{"formula": "AuPt5Ni26Ge29Si2B", "sg": "No. 6", "case": "(011) face", "xc": "DFT-r2SCAN", "remark": "on the Ge7B side of (011), O next to B, H to Ni and Pt", "r2SCAN dissociative adsorption energy of H2O (adjacent fragments) [eV]": -1.52}
{"formula": "ZnAgLiSiO4", "sg": "No. 7", "xc": "DFT-HSE06", "calculated minimum direct band gap [eV]": 3.67, "calculated energy gap including spin-orbit interaction [eV]": 3.07, "crystallographic density D_x [g/cm³]": 4.85, "E_hull (compound itself excluded from the hull) [meV per atom]": 19}
{"formula": "Hf8Si8PSe3S4", "sg": "No. 99", "xc": "DFT-r2SCAN", "total magnetic moment per atom [μB/atom]": 0.00}
{"formula": "Al4Co2Mn", "sg": "No. 166", "xc": "DFT-r2SCAN", "bulk modulus [GPa]": 144}
{"formula": "GaAg2LaS4", "sg": "No. 23", "xc": "DFT-r2SCAN", "mean atomic volume [Å³ per atom]": 21.6}
{"formula": "Zr17Li28N32", "sg": "No. 8", "case": "neutral vacant N site (Va_N), in the nitrogen-rich limit", "xc": "DFT-r2SCAN", "defect formation enthalpy ΔH_f [eV]": 3.64}
{"formula": "YFe24Ni23", "sg": "Fmmm", "xc": "DFT-PBEsol", "calculated E_gap [eV]": 0.00}
{"formula": "ThBi26Te11Se8S3", "sg": "No. 146", "case": "(0001) face", "xc": "r²SCAN+rVV10", "E_surf [J/m2]": 0.19}
{"formula": "Co3As", "sg": "Fm-3m", "xc": "DFT-r2SCAN", "max. atomic moment [Bohr magnetons]": 1.77, "net magnetization [T]": 1.16, "Fermi-level spin polarization magnitude [%]": 36, "energetic preference for ferromagnetism over the lowest-lying alternative ordering [meV per magnetic atom]": 172}
{"formula": "Cu4NaK3Se4", "sg": "No. 99", "xc": "optB86b-vdW", "total magnetic moment per atom [μB/atom]": 0.00}
{"formula": "Cs2NaAlAs2", "sg": "Ibam", "xc": "r²SCAN+rVV10", "E_f [eV per atom]": -0.75}
{"formula": "chalcostibite copper antimony disulphide", "sg": "No. 62", "xc": "r²SCAN+D4", "crystallographic density D_x [g/cm³]": 5.03, "E_hull (compound itself excluded from the hull) [meV per atom]": 3, "measured": "density 4.95 g/cm³ (chalcostibite)"}
{"formula": "CrVO4-type indium(III) phosphate", "xc": "DFT-r2SCAN", "mean atomic volume [Å³ per atom]": 12.2, "measured": "volume 11.75 Å³/atom (diffraction)"}
{"formula": "paracelsian (barium aluminum silicate)", "xc": "DFT-r2SCAN", "bulk modulus [GPa]": 73}
{"formula": "PbCs3Cl7", "sg": "No. 127", "xc": "DFT-HSE06", "calculated E_gap [eV]": 2.04}
{"formula": "ZnBe2S3", "sg": "P61", "case": "(10-10) surface", "xc": "DFT-r2SCAN", "E_surf [J/m2]": 0.57}